r²SCANh gives scandium tantalum oxide (ScTaO4) (No. 88) (remark: without LO-TO splitting) a highest zone-center phonon of 877 cm⁻¹.

r2SCAN meta-GGA gives potassium sodium aluminum fluoride (KNa11Al4F24) (No. 1) (remark: without LO-TO splitting) a highest zone-center phonon of 668 cm⁻¹.

HSEsol predicts that ReOsGaAl2Si (C2) (remark: without LO-TO splitting) has a highest zone-center phonon of 466 cm⁻¹.

PBEsol+U predicts that FeAl2O4 (I41/amd) (remark: without LO-TO splitting) has a highest zone-center phonon of 756 cm⁻¹.

r²SCAN+U gives barium strontium manganese oxide (BaSr3Mn4O12) (No. 229) (remark: without LO-TO splitting) a highest zone-center phonon of 730 cm⁻¹.

HSE06 hybrid DFT predicts that sodium lithium lutetium oxide (Na3Li3Lu4O9) (No. 160) (remark: without LO-TO splitting) has a highest zone-center phonon of 827 cm⁻¹.

r²SCANh gives magnesium titanium oxide (Mg2Ti3O8) (No. 31) (remark: without LO-TO splitting) a highest zone-center phonon of 761 cm⁻¹.

r2SCAN meta-GGA predicts that wurtzite AgBr (No. 186) (remark: without LO-TO splitting) has a highest zone-center phonon of 138 cm⁻¹. When AgBr (Fm-3m) is measured, the highest zone-centre phonon is 85 cm⁻¹ (25 K, far-infrared reflection).

r²SCANh predicts that CsRbLuGaO4 (No. 82) (remark: without LO-TO splitting) has a highest zone-center phonon of 774 cm⁻¹.

PBE0 predicts that CsReO4 (I41/a) (remark: without LO-TO splitting) has a highest zone-center phonon of 1031 cm⁻¹.

r²SCAN0 gives LuYB2O6 (C2/m) (remark: without LO-TO splitting) a highest zone-center phonon of 1260 cm⁻¹.

HSE06 hybrid DFT gives lithium niobium oxide (LiNbO3) (No. 33) (remark: without LO-TO splitting) a highest zone-center phonon of 925 cm⁻¹. Experiment gives LiNbO3 (R-3) a highest zone-centre phonon of 738 cm⁻¹ (powder, Raman scattering).

HSEsol gives Rb4LiSn8TeBr3Cl16 (No. 1) (remark: without LO-TO splitting) a highest zone-center phonon of 388 cm⁻¹.

r2SCAN meta-GGA gives magnesium zinc oxide (MgZnO2) (No. 26) (remark: without LO-TO splitting) a highest zone-center phonon of 558 cm⁻¹.

r²SCAN+U gives Na3CaFe2(PO4)3 (No. 15) (remark: without LO-TO splitting) a highest zone-center phonon of 1153 cm⁻¹.

r2SCAN meta-GGA gives calcium tantalum oxide (Ca4Ta2O9) (No. 165) (remark: without LO-TO splitting) a highest zone-center phonon of 774 cm⁻¹.